First-principles data

crystal, space group, case, functional, remark, result, experiment
trigonal ordered TaW₄.₅Mo₀.₅, No. 164, -, PET-OMAD-S (machine-learned potential), -, cell volume per atom 15.9 Å³/atom, -
orthorhombic Bi₂IrBa, No. 63, -, LDA, -, density of electronic states g(E) within roughly 0.2 eV on either side of the Fermi level 0.488 states/eV per atom, -
trigonal GaAuSTe, No. 156, lattice parameters set to InGaSTe values, rev-vdW-DF2, -, density of electronic states g(E) within roughly 0.2 eV on either side of the Fermi level 0.421 states/eV per atom, -
tetragonal PbNi₂Co, No. 123, -, vdW-DF-C09, -, magnetic moment per atom 0.28 Bohr magnetons per atom, -
tetragonal TlNi₂Se₂, No. 139, -, r2SCAN, -, density of electronic states g(E) within roughly 0.2 eV on either side of the Fermi level 0.931 states/eV per atom, -
tetragonal USb₂ (uranium diantimonide), No. 129, -, MS1, "doubtful: the cells may be in different spin or electronic states, so their differences needn't come from the stated change", density of electronic states g(E) within roughly 0.4 eV on either side of the Fermi level 2.072 states/eV per atom; highest spin moment of any atom 1.941 μB, "ordered moment 1.9 μB (single crystal, for U, elastic neutron scattering)"
rhombohedral Ni₂ZrSrSb₂, No. 160, -, revTPSS, -, density of electronic states g(E) within roughly 0.2 eV on either side of the Fermi level 0.234 states/eV per atom, -
tetragonal InPd₆V, No. 123, at a pressure of 10 GPa, PBEsol+SOC, -, density of electronic states g(E) within roughly 0.2 eV on either side of the Fermi level 0.545 states/eV per atom; highest spin moment of any atom 0.297 μB; maximum on-site orbital magnetic moment (absolute value) 0.004 μB, -
monoclinic C₄H₁₂CuN₂O₆, No. 15, -, rVV10, -, magnetic moment per atom 0.04 Bohr magnetons per atom, -
orthorhombic FeTaB₂, No. 62, -, PET-OMat-S (machine-learned potential), -, formation energy -0.59 eV/atom, -
cubic In₃MnSr, No. 221, under uniaxial strain of -1% in the [001] direction, LDA, -, "highest spin moment of any atom 1.919 μB; energy difference ΔE with respect to the unstrained lattice 1.362 meV/atom; uniaxial stress (+ tensile, − compressive) -1.810 GPa", -
rhombohedral PbB₂HfO₆, No. 148, -, LDA, -, cell volume per atom 11.7 Å³/atom, -
orthorhombic In₃Ti₂, No. 43, -, AM05, doubtful: it includes the strain energy of another functional's geometry, formation energy -0.11 eV/atom, -
hexagonal SnYbLi, No. 187, lattice parameters set to LiYbPb values, r2SCAN, -, mean nearest-neighbour distance 2.969 Å; Sn-site bond length averaged over the 3 nearest neighbours 2.847 Å, -
rhombohedral Ni₂Co₄Fe, No. 160, -, r2SCAN, doubtful: it includes the strain energy of another functional's geometry, formation energy 0.02 eV/atom, -
trigonal TiBaAs₂O₈, No. 147, biaxially strained by +4.5% in the (0001) plane, HSE06, -, out-of-plane strain ε⊥ for the (0001) orientation -4.018 %, -
tetragonal GaBSi₄P₂, No. 82, -, PBEsol, -, formation energy -0.06 eV/atom, -
LaAg5S4, C2/m, -, PBEsol, -, formation energy -0.55 eV/atom, -
monoclinic LiSeAsS, No. 8, -, PET-OMat-S (machine-learned potential), -, minimum optical phonon frequency ω_min at the Γ point (imaginary modes negative) -43.39 cm-1, -
cubic potassium hexafluorogermanate, -, -, r2SCAN, -, bulk modulus B 26 GPa, -
rhombohedral RhCdF₆, No. 148, -, r2SCAN, -, magnetic moment per atom 0.12 Bohr magnetons per atom, -
tetragonal Ni₃CoBa₂P₈, No. 115, -, r2SCAN, -, density of electronic states g(E) within roughly 0.4 eV on either side of the Fermi level 0.451 states/eV per atom, -
ThRhP, F-43m, -, r2SCAN, doubtful: the cell is unstable against strain in DFT, single-crystal elastic constant C11 194.2 GPa; single-crystal elastic constant C12 108.0 GPa; single-crystal elastic constant C44 -9.18 GPa, -
rhombohedral AuBa₂O₂Br, No. 166, -, SevenNet-0 (machine-learned potential), -, formation energy -2.07 eV/atom, -